First-principles data

## AuNaF2 (P63/mmc)
vdW-DF results
cell volume per atom: 15 Å³/atom

## Pt2TiS2Se4 (P3m1), (0001)-plane biaxial strain: -1%
HSE06+D3(BJ) results
cell volume per atom: 19 Å³/atom

## Cd7ZnSe8 (P3m1)
DFT (PBEsol) results
cell volume per atom: 27 Å³/atom

## AuAg2Pt3Ca3Sr3 (C2), (100)-plane biaxial strain: +1.2%
N12 results
cell volume per atom: 26 Å³/atom

## PbSr3Se4 (Pmmm)
rev-vdW-DF2 results
cell volume per atom: 30 Å³/atom

## In2MgBa (Fm-3m)
HSE06 hybrid DFT results
cell volume per atom: 30 Å³/atom

## γ-Mg2GeO4
DFT (PBEsol) results
cell volume per atom: 10 Å³/atom
expt.: volume = 10.01 Å³/atom (diffraction)

## NaAg2ScCl6 (R-3)
DFT (PBEsol) results
cell volume per atom: 23 Å³/atom

## Zn2TaTi (P4/mmm)
HSE06 hybrid DFT results
cell volume per atom: 16 Å³/atom

## Ga2N (P63mc)
r2SCAN+SOC results
cell volume per atom: 12 Å³/atom

## W2V4C5Si (P3m1)
r2SCAN meta-GGA results
cell volume per atom: 10 Å³/atom

## AlAgGeSe4 (I-4)
HSE06 hybrid DFT results
cell volume per atom: 26 Å³/atom

## AlZn (R-3m)
HSE06 hybrid DFT results
cell volume per atom: 16 Å³/atom

## Ti2Rh (I4/mmm), +0.5% biaxial strain in the (100) plane
DFT (PBEsol) results
cell volume per atom: 15 Å³/atom

## ordered PtSe1.75S0.25 (P3m1)
r2SCAN+D3(BJ) results
cell volume per atom: 21 Å³/atom

## ZrTiGe2 (P2/m)
PET-OMat-S (machine-learned potential) results
cell volume per atom: 18 Å³/atom

## Ru2PbO6 (P-31m)
HSE06 hybrid DFT results
cell volume per atom: 13 Å³/atom

## Sr2OS (R-3m)
PET-OMat-S (machine-learned potential) results
cell volume per atom: 22 Å³/atom

## Ga2PtRh3 (P2/m), (001)-plane biaxial strain: +1%
DFT (PBEsol) results
cell volume per atom: 14 Å³/atom

## AgCaGe (P63/mmc)
MACE-MPA-0 (machine-learned potential) results
cell volume per atom: 22 Å³/atom

## Al2BAs3 (P3m1), P = 3 GPa
PET-OMat-S (machine-learned potential) results
cell volume per atom: 20 Å³/atom

## Al2SrP2 (P63/mmc)
PET-OMAD-S (machine-learned potential) results
cell volume per atom: 22 Å³/atom

## InSbSe3 (Cmc21), uniaxial strain ε = -3% along [100]
MACE-MPA-0+D3(BJ) (machine-learned potential) results
cell volume per atom: 26 Å³/atom

## NiY2P (Amm2)
DFT-LDA results
cell volume per atom: 19 Å³/atom

## In8AgCuAu2 (I4/mmm)
MACE-MPA-0 (machine-learned potential) results
cell volume per atom: 24 Å³/atom

## RuZrC (P-62m)
MS0 results
cell volume per atom: 13 Å³/atom

## Cd2OS (P3m1), P = 2 GPa
HSE06 hybrid DFT results
cell volume per atom: 20 Å³/atom

## ordered Sr0.75Ca0.25Br2 (I4/mmm), uniaxial strain ε = -1.5% along [001]
HSE06 hybrid DFT results
cell volume per atom: 33 Å³/atom

## kesterite ZnCu2GeTe4, (001)-plane biaxial strain: -1.5%
optPBE-vdW results
cell volume per atom: 28 Å³/atom

## Au4Ru4MoTa3 (Imm2)
HSE06 hybrid DFT results
cell volume per atom: 16 Å³/atom

## PtK2Cl4 (P4/mmm)
r2SCAN meta-GGA results
cell volume per atom: 29 Å³/atom
expt.: volume = 29.23 Å³/atom (diffraction)

## LiTaNb2O8 (Cm)
DFT (PBEsol) results
cell volume per atom: 13 Å³/atom